First-principles data

| crystal | space group | system | experiment | functional | remark | result |
|---|---|---|---|---|---|---|
| L10 NiFe | P4/mmm | -0.5% biaxial strain in the (001) plane | unstrained Fe0.5Ni0.5 (alloy, Fm-3m): saturation moment per atom = 1.65 μB (magnetisation) | r²SCAN | - | magnetic moment per atom 1.7 Bohr magnetons per atom |
| NbMoSSe3 | P3m1 | +2% uniaxial strain along [1-100] | - | GGA-PBE | - | electronic DOS in a window of about ±0.2 eV centered on the Fermi energy 0.459 states/eV per atom |
| CaCdAsCl | P-6m2 | - | - | PW91 | - | V/N 29 A^3/atom |
| rubidium hexabromoantimonate(IV) | Fm-3m | (001) in-plane biaxial strain of -1% | unstrained Rb2SbBr6 (I41/amd): volume = 34.54 Å³/atom (diffraction) | GGA-PBEsol | - | V/N 33 A^3/atom |
| BiS2 | C2/m | - | optical gap = 1.1 eV (at an unstated temperature, by UV-Vis-NIR spectroscopy) | HSE06@PBE | - | calculated band gap Eg 1.7 eV |
| ordered Sn1.5Ge1.5N4 | R-3m | - | - | PET-OMAD-S (machine-learned potential) | without LO-TO splitting | ω_max(Γ) 748 cm⁻¹ |
| TaPtTe4 | P2/m | - | - | PBE+D3(BJ) | - | electronic DOS in a window of about ±0.2 eV centered on the Fermi energy 0.607 states/eV per atom |
| yttrium platinum bismuthide | P42/mmc | - | - | GGA-PBEsol | - | V/N 25 A^3/atom |
| Li2PbTiO4 | I-4m2 | - | - | LDA+U | - | harmonic mean of the directional hole effective masses 0.666 m₀ |
| CoZrSi2 | Pmn21 | - | - | r²SCAN+rVV10 | - | electronic DOS in a window of about ±0.2 eV centered on the Fermi energy 0.428 states/eV per atom |
| Mg4HfSiO8 | F-43m | - | - | MACE-MPA-0 (machine-learned potential) | - | Voigt–Reuss–Hill shear modulus 68.63 GPa; E_VRH 178.6 GPa; elastic stiffness coefficient c11 224.4 GPa; elastic stiffness coefficient c12 112.0 GPa; elastic stiffness coefficient c44 78.41 GPa; isotropic Poisson ratio (VRH) 0.301 |
| α-Si3N4 | P31c | -1.5% biaxial strain in the (0001) plane | unstrained Si3N4 (P31c): optical gap = 5.6 eV (powder, diffuse reflectance edge) | HSE06@PBE | - | calculated minimum direct band gap 6.453 eV |
| Sc2YGa2N5 | R3m | - | - | r²SCAN | - | harmonic mean of the directional hole effective masses 0.687 m₀ |
| L10 ZnPt | P4/mmm | - | - | GGA-PBE | - | calculated band gap Eg 0.0 eV |
| tantalum oxytribromide | C2/m | - | - | r²SCAN+D3(BJ) | doubtful | harmonic mean of the directional hole effective masses 1.020 m₀ |
| InAuSb2 | P3m1 | - | - | GGA-PBEsol | - | E_f 0.1 eV per atom |
| Hg3ZnTe4 | P-4m2 | - | - | GGA-PBE | - | E_f -0.3 eV per atom |
| HfCo6Ge6 | P6/mmm | -2.4% [1-100] uniaxial strain | - | GGA-PBE | - | V/N 13 A^3/atom |
| cesium bisulfate | P21/c | (100) in-plane biaxial strain of -1% | - | HSE06@PBE | - | calculated band gap Eg 7.2 eV |
| Ti3ReS8 | P-6m2 | - | - | PBE+D3(BJ) | - | magnetic moment per atom 0.0 Bohr magnetons per atom |
| scandium tantalate | Cmc21 | (001) in-plane biaxial strain of +2% | - | SevenNet-l3i5 (machine-learned potential) | - | E(ε) − E(0) 9.652 meV/atom; average in-plane normal stress (+ tensile, − compressive) 5.823 GPa |
| AlB2-type tantalum diboride | - | shear strain of +1.12% between the [11-20] and [1-100] directions | - | GGA-PBEsol | - | electronic DOS in a window of about ±0.2 eV centered on the Fermi energy 0.340 states/eV per atom; Fermi-surface average of vF 8.595 10⁵ m/s |
| ordered GaTe0.75Se0.25 | P3m1 | +2.25% (0001) biaxial strain, out-of-plane dimension fixed | - | PBE+D3(BJ) | doubtful: the gap is so narrow that the bands may be inverted | CBM effective mass 0.14 m₀ |
| NaCuCl2 | P4/mmm | - | - | GGA-PBE | - | a-axis lattice constant 3.817 Å; lattice parameter c 5.359 Å; density ρ 3.349 g/cm³; mean nearest-neighbor separation 2.680 Å |
| eta-Cu2In | P63/mmc | - | - | WC | - | electronic DOS in a window of about ±0.2 eV centered on the Fermi energy 0.183 states/eV per atom |
| Cd2SSe | P-4m2 | +1.5% biaxial strain in the (001) plane | - | Stillinger-Weber (force field) | - | V/N 27 A^3/atom |
| ordered In0.5Al0.5P0.5As0.5 | P3m1 | - | - | PBE+SOC | doubtful: it includes the strain energy of another functional's geometry | E_f -0.4 eV per atom |
| Mg3ZnO4 | Pm-3m | - | - | revPBE | doubtful: it includes the strain energy of another functional's geometry | E_f -2.2 eV per atom |
| Ga2AlAs3 | P3m1 | - | - | GFN1-xTB (tight binding) | - | V/N 23 A^3/atom |
| β-CoGa | - | - | volume = 11.92 Å³/atom (diffraction) | GGA-PBEsol | - | V/N 11 A^3/atom |
| BaSr2TiWO8 | R3m | - | - | GGA-PBE | doubtful: it includes the strain energy of another functional's geometry | E_f -2.8 eV per atom |
| Ba4AlSn3 | Pmm2 | +2.4% biaxial strain in the (001) plane | - | PET-MAD-S 1.6 (machine-learned potential) | - | E(ε) − E(0) 7.907 meV/atom; average in-plane normal stress (+ tensile, − compressive) 1.305 GPa |